DFT results

We ran TASK on a sheet of ThOI2 (R3m) (2 layers) and found that its ionisation energy is 6.17 eV.
When the (110) surface of Hf4ZrC5 (I4/mmm) (4.6 Å film) is calculated with r2SCAN+SOC (remark: doubtful), the work function Φ is 2.94 eV.
We ran r2SCAN+D4 on Lu4S5O3 (Cm) and found that its reciprocal of the direction-averaged inverse hole effective mass is 1.102 mₑ and its maximum zone-centre vibrational frequency of the computational cell is 742.6 cm^-1.
We ran r2SCAN+rVV10 on a Ni_Zn center in chalcopyrite ZnGeP2 (1 out of 8) and found that its ΔE_sub is 0.80 eV.
When a neutral v_Pt center (next to 3 Ni and 9 Pt) in CoPt2Ni2 (R3m) (35-atom simulation cell) is calculated with GGA-PBEsol, the density of states N(E) averaged over approximately EF ± 0.4 eV is 1.353 states/eV per atom, the electron spin polarization in an energy window around EF is -53.10 %, the net spin magnetisation per cell is 25.76 μB and the maximum local spin moment is 1.903 μB.
We ran r²SCAN on a neutral Ru interstitial in Ba3LaRu2O9 (P63/mmc) (30-atom cell, from the pure elements) and found that its defect formation enthalpy ΔHf is 3.00 eV.
When the (11-20) surface of Ta2CN (P-6m2) (6.0 Å film) is calculated with r²SCAN, the density of states N(E) averaged over approximately EF ± 0.2 eV is 0.539 states/eV per atom.
When the (10-10) surface of CoIn8 (P-62m) (20.2 Å film) is calculated with HSE06, the work function Φ is 4.14 eV.
As measured, Zn3V2O8 (Cmce) has a band gap of 2.96 eV (powder, UV-vis absorption edge with integrating sphere). When Zn3V2O8 (Cmce) is calculated with HSE06, the computed largest spacing between adjacent energy levels near the Fermi level is 4.508 eV and the computed gap between the highest occupied and lowest unoccupied levels is 4.508 eV.
When a neutral v_Y center in Cs2LiYI6 (Fm-3m) (40-atom supercell, referenced to the pure elements) is calculated with MACE-MPA-0 (machine-learned potential), the defect formation enthalpy ΔHf is 7.57 eV.
We ran vdW-DF3-opt2 on the (1 0 1) facet of YCu4Al2 (I4/mmm) (7.9 Å thin film) (remark: doubtful: it includes the strain energy of another functional's geometry) and found that its surface energy per unit area is 1.63 J m-2.
We ran LDA on the (1 0 0) facet of PtGeS (Pca2_1) (5.9 Å thin film) and found that its computed minimum vertical band gap is 1.389 eV.
When a neutral Ni_Mn center in MnFe2PtNi2 (Pmmm) (36-atom simulation cell) is calculated with r²SCAN (remark: doubtful), the average outward relaxation of the first-neighbor shell around the defect is -0.032 Å and the maximum change in position of a host atom is 0.099 Å.
When the (110) surface of FeCoNi3 (I4mm) (5.2 Å film) is calculated with HSE06 (remark: doubtful: it includes the strain energy of another functional's geometry), the surface energy per unit area is 1.49 J m-2.
When SrCa3Zn2 (P4mm) is calculated with PET-MAD-S 1.6 (machine-learned potential), the min. optical phonon freq. at Γ (imag. as negative) is 46.49 cm^-1.
When Ge substituting for As (site 3 of 3) in Ga8P5As3 (P1) (1 in 6) is calculated with GGA-PBEsol (remark: doubtful), the ΔE_sub is 1.13 eV.
We ran mBEEF on a neutral Te vacancy (next to 2 Cd, 1 Hg and 1 Zn) in Cd3HgZn2Te6 (Pm) (24-atom cell, from the pure elements) (remark: doubtful: it includes the strain energy of another functional's geometry) and found that its defect formation enthalpy ΔHf is 1.97 eV.
When Zr substituting for Sc in Sc2PBi (R-3m) (1 in 14) is calculated with HSE06, the density of states N(E) averaged over approximately EF ± 0.4 eV is 0.274 states/eV per atom.
When the (1 0 1) facet of ordered NbW0.8Mo0.2 (P4/mmm) (6.3 Å thin film) is calculated with GGA-PBEsol, the work function Φ is 3.97 eV.
When Ti4SiCN (Cmc2_1) is calculated with HSEsol, the density of states N(E) averaged over approximately EF ± 0.4 eV is 0.313 states/eV per atom and the formation energy referenced to the Cmcm phases of Ti4SiN2 and Ti4SiC2 is -16.47 meV atom⁻¹.
We ran GGA-PBEsol on the (1 0 0) facet of InGaWO6 (P-42_1m) (9.4 Å thin film) and found that its EA is 5.76 eV.
When Sc2Ni3Sn2 (Cm) is calculated with BEEF-vdW, the average volume per atom is 17.3 Å³ per atom.
When S substituting for O (6-fold site) in BaSr2MgSi2O8 (P-3m1) (1 in 24) is calculated with DSH, the computed largest spacing between adjacent energy levels near the Fermi level is 7.750 eV and the computed gap between the highest occupied and lowest unoccupied levels is 7.750 eV.
We ran SCAN+rVV10 on TaV2SnS8 (P2/m) and found that its density of states N(E) averaged over approximately EF ± 0.4 eV is 0.301 states/eV per atom, its electron spin polarization in an energy window around EF is 79.05 % and its maximum local spin moment is 1.646 μB.